Simulation summary

MgAl2GeN4 [I-4] by r2SCAN meta-GGA => effective mass of electrons 0.28 m0
B4P3N [Cm, No. 8] by DFT (PBE) => orientationally averaged effective hole mass (harmonic average) 0.361 m0
B1 rubidium hydride by DFT (PBEsol) => bulk modulus K 13 GPa; vs experimental value: bulk modulus 10 GPa (powder, high-pressure X-ray diffraction)
Li2O [Fm-3m], -3% biaxial strain in the (001) plane, other dimensions held by DFT (PBEsol) => elastic strain energy 10.99 meV/atom, avg. in-plane stress (+ = tension) -7.806 GPa
tetragonal SiS2 [I-42d], -4.5% biaxial strain in the (001) plane, other dimensions held by r2SCAN meta-GGA => elastic strain energy 18.79 meV/atom, avg. in-plane stress (+ = tension) -3.224 GPa
GaBNP [P3m1, No. 156], +2.4% biaxial strain in the (0001) plane by TPSS => effective mass of electrons 0.21 m0
antifluorite disodium sulfide, +2% biaxial strain in the (001) plane by vdW-DF => elastic strain energy 3.459 meV/atom, avg. in-plane stress (+ = tension) 1.104 GPa
Mg3SbAs [C2/m] by DFT-LDA => orientationally averaged effective hole mass (harmonic average) 0.168 m0
ordered Zr0.5Hf0.5NbN2 [P-6m2, No. 187] by r2SCAN meta-GGA (remark: without LO-TO splitting) => highest Γ-point phonon frequency 644 1/cm
cubic Laves phase YIr2 by DFT (PBE) => electronic DOS in a window of about ±0.2 eV centered on the Fermi energy 0.605 states/eV per atom
WRuGe2 [Fm-3m, No. 225] by DFT (PBEsol) => bulk modulus K 224 GPa
aluminium [Fm-3m, No. 225], at 3 GPa by rSCAN => volume per atom 15.5 Å³ per atom; vs experimental value: Al (Fm-3m) at ambient pressure: volume 16.41 Å³/atom (diffraction)
cubic boron monoarsenide, +1% biaxial strain in the (001) plane by GLLB-SC => effective mass of electrons 0.30 m0
LiBGeO4 [I-4, No. 82], +1.6% biaxial strain in the (001) plane, other dimensions held by DFT (PBEsol) (remark: doubtful) => orientationally averaged effective hole mass (harmonic average) 4.432 m0
GaBP2 [P-4m2, No. 115], at 4.5 GPa by PBEsol0 => calculated minimum direct band gap 1.991 eV
HfSiSe [P4/nmm] by DFT (PBEsol) => calculated VBM–CBM gap 0.00 eV